Calculated properties

Crystal & Symmetry & System & experiment & Method & Remark & Result \\
\hline
Hf2Zr2C3N & R3m & - & - & r²SCAN & - & density of states within about 0.2 eV of the Fermi energy 0.146 states/eV per atom \\
TiSnSi$_2$O$_8$ & P3 & P3 ordering, 100% unlike pairs & - & HSE & doubtful: it includes the strain energy of another functional's geometry & configurational energy relative to the ordered P3 structure containing 25% unlike pairs -19.35 meV atom⁻¹ \\
intermetallic Ru$_2$NiAl & Fm$\bar{3}$m & - & - & GGA-PBEsol & - & a 5.862 Å; density 9.492 g/cm3; average nearest-neighbor distance 2.538 Å; min. Ni–1NN distance 2.538 Å; longest center-to-vertex distance in the Ni coordination polyhedron 2.538 Å \\
Ag & C2/m & -1.2% equibiaxial strain in (001) & unstrained Ag (Fm-3m): volume = 17.05 Å³/atom (293 K, diffraction) & LDA & - & mean atomic volume 16 Å3/atom \\
calcium manganese platinum oxide (Ca$_3$MnPtO$_6$) & R$\bar{3}$c & - & - & PBE+U & - & a 9.326 Å; unit-cell parameter c 11.14 Å \\
vacancy-ordered double perovskite Rb$_2$SnCl$_6$ & - & under uniaxial strain of +3% in the [110] direction & unstrained Rb2SnCl6 (Fm-3m): refractive index = 1.665 (powder, at 589 nm, grain immersion in white light) & PBE+D3(BJ) & - & average ε$_∞$ 2.899; polarization-averaged long-wavelength refractive index 1.703 \\
Y2InN3 & P-3m1 & -2% uniaxial strain along [0001] & - & GGA-PBE & - & strain energy 5.003 meV atom⁻¹; longitudinal stress in uniaxial tension (+) or compression (−) -5.420 GPa \\
magnesium zinc selenide (MgZn$_6$Se$_7$) & R3m & -0.8% equibiaxial strain in (0001) & - & PET-MAD-S 1.6+D3(BJ) (machine-learned potential) & - & mean atomic volume 23 Å3/atom \\
In$_4$PAs$_2$Sb & Pm & - & - & GGA-PBE & doubtful & Voigt–Reuss–Hill shear modulus 24.33 GPa; Hill-averaged Young's modulus 62.24 GPa; Poisson's ratio (Voigt–Reuss–Hill average) 0.279; Vickers hardness (empirical model) 3.674 GPa; isotropic aggregate V$_P$ 3.907 km/s; aggregate shear-wave velocity V$_S$ 2.163 km/s \\
lithium silicide (Li$_2$Si) & R$\bar{3}$m & - & Li2Si (C2/m): density = 1.364 g/cm³ & GGA-PBEsol & - & a 4.335 Å; unit-cell parameter c 18.39 Å; density 1.397 g/cm3; average nearest-neighbor distance 2.506 Å; min. Li–1NN distance 2.605 Å; longest center-to-vertex distance in the Li coordination polyhedron 3.167 Å \\
Sr2ZrNbO6 & P4/mmm & at 16 GPa & - & revPBE & - & density of states within about 0.2 eV of the Fermi energy 0.201 states/eV per atom \\
Li$_6$AsO$_5$Cl & F$\bar{4}$3m & +1.5% equibiaxial strain in (001) & - & SevenNet-l3i5 (machine-learned potential) & - & mean atomic volume 12 Å3/atom \\
Sr2ZrRuO6 & I4/m & -2% uniaxial strain along [001] & - & GGA-PBE & - & mean atomic volume 13 Å3/atom \\
sodium rhenium oxide (NaReO$_4$) & I4$_1$/amd & - & - & PBE0 & - & computed bandgap 6.2 eV \\
TaTi3Zn2Si2 & Cmcm & - & - & GGA-PBEsol & - & ΔE$_f$ -0.4 eV/atom \\
manganese cobalt boride (MnCoB$_2$) & Pmn2$_1$ & - & - & GGA-PBE & - & a 3.022 Å; b-axis length 5.307 Å; unit-cell parameter c 4.012 Å; density 6.994 g/cm3; average nearest-neighbor distance 1.968 Å; min. B–1NN distance 1.820 Å \\
indium gallium selenide (InGaSe$_2$) & P$\bar{6}$m2 & - & - & RPBE+D3 & doubtful: it includes the strain energy of another functional's geometry & ΔE$_f$ -0.6 eV/atom \\
lead cadmium telluride (PbCdTe$_2$) & P3m1 & - & - & GGA-PBE & - & computed min. direct gap 1.262 eV \\
titanium tungsten carbide (Ti$_3$W$_3$C$_5$) & Cm & - & - & PET-OMat-S (machine-learned potential) & - & Voigt–Reuss–Hill shear modulus 144.6 GPa; Hill-averaged Young's modulus 356.4 GPa \\
HfMo2ReS8 & P3m1, no. 156 & -1.5% uniaxial strain along [0001] & - & PBE+D3(BJ) & - & mean atomic volume 18 Å3/atom \\
barium lead titanium oxide (Ba$_2$PbTi$_3$O$_9$) & P$\bar{3}$m1 & - & - & vdW-DF-C09 & doubtful & hole effective mass (harmonic mean over directions) 1.287 mₑ \\
tetragonal BaTiO$_3$ & - & -1.2% equibiaxial strain in (110) & - & PET-OMAD-S (machine-learned potential) & - & strain energy 3.197 meV atom⁻¹; ⟨σ$_∥$⟩ (tension positive) -3.391 GPa \\
erbium arsenide (ErAs) & F$\bar{4}$3m & - & - & GGA-PBE & - & highest spin magnetic moment among all atomic sites 2.702 μB; total energy with respect to the NaCl-type structure 451.1 meV atom⁻¹ \\
LaNiSnH2 & P63/mmc & +3% uniaxial strain along [0001] & - & r²SCAN & - & density of states within about 0.2 eV of the Fermi energy 0.352 states/eV per atom; strain energy 3.477 meV atom⁻¹; longitudinal stress in uniaxial tension (+) or compression (−) 2.438 GPa \\